B2 TiRu in Pm-3m, at 3 GPa | GGA-PBE (remark: without LO-TO splitting) | highest-frequency Γ mode without LO–TO splitting: 225 cm⁻¹
Ni3Au in Pm-3m | LDA (remark: without LO-TO splitting) | highest-frequency Γ mode without LO–TO splitting: 265 cm⁻¹
boron nitride in P-6m2 | r2SCAN+rVV10 (remark: without LO-TO splitting) | highest-frequency Γ mode without LO–TO splitting: 1367 cm⁻¹ [observed: BN (hexagonal, P63/mmc): highest zone-centre phonon = 1370 cm⁻¹ (Lorentz oscillator parameters from literature infrared data)]
PbZnSeTe in R3m | GGA-PBEsol (remark: without LO-TO splitting) | highest-frequency Γ mode without LO–TO splitting: 192 cm⁻¹
B1 scandium(III) nitride | SevenNet-l3i5 (machine-learned potential) (remark: without LO-TO splitting) | highest-frequency Γ mode without LO–TO splitting: 303 cm⁻¹ [observed: ScN (Fm-3m): highest zone-centre phonon = 340.7 cm⁻¹ (film, spectroscopic ellipsometry)]
NaBr₂F in P4/mmm | revTPSS (remark: doubtful; without LO-TO splitting) | highest-frequency Γ mode without LO–TO splitting: 281 cm⁻¹
Ga₂TeSe, nanosheet, +1% in-plane uniaxial strain perpendicular to the shortest lattice vector | r²SCAN (remark: without LO-TO splitting) | highest-frequency Γ mode without LO–TO splitting: 290 cm⁻¹
ZrO2 in P42/nmc, at 5 GPa | GGA-PBEsol (remark: without LO-TO splitting) | highest-frequency Γ mode without LO–TO splitting: 665 cm⁻¹ [observed: ZrO2 (tetragonal, P42/nmc) at ambient pressure: highest zone-centre phonon = 648 cm⁻¹ (powder, Raman spectroscopy)]
CaMg2Bi2 in P-3m1, +3% uniaxial strain along [0001], other dimensions held | GGA-PBEsol (remark: without LO-TO splitting) | highest-frequency Γ mode without LO–TO splitting: 226 cm⁻¹
TlSrHg2 in Fm-3m, on the lattice of NaSrHg2 | PET-OMAD-S (machine-learned potential) (remark: without LO-TO splitting) | highest-frequency Γ mode without LO–TO splitting: 104 cm⁻¹
wurtzite cadmium(II) selenide in P6₃mc | GGA-PBEsol (remark: without LO-TO splitting) | highest-frequency Γ mode without LO–TO splitting: 185 cm⁻¹
cassiterite (tin(IV) oxide), uniaxial strain ε = -3% along [001] | PET-OMat-S (machine-learned potential) (remark: without LO-TO splitting) | highest-frequency Γ mode without LO–TO splitting: 713 cm⁻¹ [observed: unstrained SnO2 (rutile, P42/mnm): highest zone-centre phonon = 782 cm⁻¹ (single crystal, B2g)]